Within GAM, the (100) surface plane of barium copper silicide (BaCu<sub>2</sub>Si) (#59) (film thickness 6.2 Å) is found to have an average DOS within approximately ±0.2 eV of the Fermi level of 0.530 states/eV per atom.
Within DFT (PBEsol), GeSe (Imm2) is found to have a calculated E<sub>g</sub> of 0.3 eV. As measured, GeSe (Pnma) has a band gap of 1.13 eV (single crystal, room-temperature absorption).
RuPdAl2 (Cmmm) was studied in DFT (PBEsol), where its calculated E<sub>g</sub> equals 0.0 eV.
The (001) surface plane of lanthanum iridium boride (LaIr<sub>4</sub>B<sub>4</sub>) (#86) (film thickness 5.9 Å) was studied in DFT (r2SCAN), where its average nearest-neighbor distance equals 2.111 angstrom, its vertical distance between the film's topmost and bottommost nuclei equals 4.375 angstrom and its closest atom–atom distance equals 1.980 angstrom.
Mn<sub>4</sub>Fe<sub>2</sub>Pd<sub>2</sub>CoNi<sub>3</sub> (#107) was studied in r2SCAN+rVV10 (remark: doubtful: it includes the strain energy of another functional's geometry), where its alloy formation enthalpy from the P4mm parent compounds Mn<sub>2</sub>FePdNi<sub>2</sub> and Mn<sub>2</sub>FePdCo<sub>2</sub> equals -13.43 meV/atom.
Within DFT (r2SCAN), the (100) Tl<sub>2</sub>ZnSiTe<sub>4</sub> surface (#121) (film thickness 16.7 Å) is found to have an EA of 4.7 eV.
Within DFT (PBEsol), the (0001) D019 Co<sub>3</sub>Pt surface (film thickness 6.1 Å) is found to have a largest single-site spin moment (m<sub>max</sub>) of 1.881 μ_B.
Within HSE06+D3(BJ), Br incorporated on the S sublattice (Br<sub>S</sub>) (site 8 of 8) in ordered Hf<sub>0.25</sub>Zr<sub>0.5</sub>Ti<sub>0.25</sub>S<sub>2</sub> (#1) (1/16 substitution) is found to have a calculated energy separation between the highest filled and lowest empty states of 0.000 eV.